Calculated properties

| Compound | Symmetry | Case | Theory | Remark | top zone-centre optical mode [1/cm] | lab value |
|---|---|---|---|---|---|---|
| corundum-type indium sesquioxide | R-3c, no. 167 | (11-20) biaxial strain, ε = -0.75% | r2SCAN meta-GGA | without LO-TO splitting | 618 | unstrained In2O3 (R-3c): highest zone-centre phonon = 590.3 cm⁻¹ (powder, room-temperature Raman scattering) |
| C3Si3Sn2 | Pm, no. 6 | (100) biaxial strain, ε = +0.5% | r2SCAN meta-GGA | without LO-TO splitting | 994 | - |
| AgInZr | P63/mmc, no. 194 | - | DFT (PBEsol) | without LO-TO splitting | 206 | - |
| Ag2GeHgS4 | I-42m, no. 121 | -3% equibiaxial strain in (001), other strain components zero | PET-OMAD-S (machine-learned potential) | without LO-TO splitting | 397 | - |
| In2S3 | R-3c | +1% biaxial strain in the (10-10) plane | PET-MAD-S 1.6+D3(BJ) (machine-learned potential) | without LO-TO splitting | 348 | unstrained In2S3 (beta, I41/amd): highest zone-centre phonon = 368 cm⁻¹ (300 K, Raman) |
| As2BGa | R3m, no. 160 | - | DFT (PBEsol) | without LO-TO splitting | 640 | - |
| sulphur | Cmcm, no. 63 | - | r2SCAN+D3(BJ) | without LO-TO splitting | 747 | S (orthorhombic (rhombic), Fddd): highest zone-centre phonon = 477 cm⁻¹ (100 K, Raman-active Ag internal mode, Raman scattering) |
| AlN2Sc | P4/mmm, no. 123 | (001) biaxial strain, ε = +1.6% | N12 | without LO-TO splitting | 640 | - |
| C15 Pt2Sr | - | - | DFT (PBEsol) | without LO-TO splitting | 197 | - |
| CSnY2 | R-3m, no. 166 | - | PET-OMat-S (machine-learned potential) | without LO-TO splitting | 431 | - |
| I2O2Sr2Zn | C2/m, no. 12 | - | AM05 | without LO-TO splitting | 639 | - |
| Mo2Si | I4/mcm, no. 140 | sheared by +5.4% between the [100] and [001] axes | DFT-LDA | without LO-TO splitting | 491 | - |